Calculated properties

| Formula | Symmetry | Case | Method | Remark | Result | expt. |
|---|---|---|---|---|---|---|
| baddeleyite TiO2 | - | - | LDA+U | - | calculated smallest direct gap 2.419 eV | TiO2 (anatase, I41/amd): smallest direct gap = 3.98 eV (experiment quoted from earlier work) |
| stannite-type Ag2ZnSnS4 | - | (001) in-plane biaxial strain of +1% | CAM-B3LYP | - | calculated smallest direct gap 4.043 eV; strain energy per atom 0.979 meV/atom; mean biaxial stress (tension positive) 0.662 GPa | - |
| ZnIn4As4S | R3m, #160 | in the unit cell of ZnIn4P4S | HSE06 hybrid DFT | - | calculated smallest direct gap 0.812 eV | - |
| Ga2S2Se | Cc, #9 | (001) in-plane biaxial strain of -1% | HSE06 hybrid DFT | - | calculated smallest direct gap 2.786 eV; strain energy per atom 0.893 meV/atom; mean biaxial stress (tension positive) -0.627 GPa | - |
| LaGeTaO6 | P-31c | - | HSE06 hybrid DFT | - | calculated smallest direct gap 5.335 eV | - |
| SeS | P1, #1 | (010) in-plane biaxial strain of +1.5% | r2SCAN+D3(BJ) | doubtful: it relaxed to a cell whose proportions differ from the given one's by over 8% | calculated smallest direct gap 1.671 eV | - |
| Ga3In2P4Sb | Imm2, #44 | - | HSE12s | - | calculated smallest direct gap 0.856 eV | - |
| K2Na2MgZn3P4 | Fmm2 | +1% uniaxial strain along [100] | HSE06 hybrid DFT | - | calculated smallest direct gap 1.608 eV; strain energy per atom 0.530 meV/atom; σ (uniaxial, tension positive) 0.766 GPa | - |
| CsRb2At3 | P-3m1, #164 | - | HSE06 hybrid DFT | - | calculated smallest direct gap 3.933 eV | - |
| Ca2ZnO3 | Immm, #71 | - | HSE06 hybrid DFT | - | calculated smallest direct gap 4.607 eV | - |
| Sr2Sn | Fm-3m | on the lattice of Sr2Ge | DD-RSH-CAM | - | calculated smallest direct gap 0.728 eV | - |
| Ra2AsI | R-3m, #166 | - | DD-r2SCANH | - | calculated smallest direct gap 2.457 eV | - |
| AlN | P42/mnm | +2% biaxial strain in the (110) plane, other dimensions held | B3PW91 | - | calculated smallest direct gap 5.297 eV | AlN (F-43m): smallest direct gap = 5.93 eV (film, spectroscopic ellipsometry) |
| kesterite Cu2ZnSnS4 | - | (001) in-plane biaxial strain of +1.2% | r2SCAN meta-GGA | - | calculated smallest direct gap 0.418 eV | - |
| AgGaGeSe4 | I-4, #82 | - | evGW0@r2SCAN | - | calculated smallest direct gap 2.442 eV | Ag0.5Ga0.5Ge0.5Se2 (alloy, I-42d): band gap = 2.01 eV (UV-Vis diffuse reflectance) |
| NbSe2Br2 | C2/m, #12 | - | HISS | - | calculated smallest direct gap 2.267 eV | - |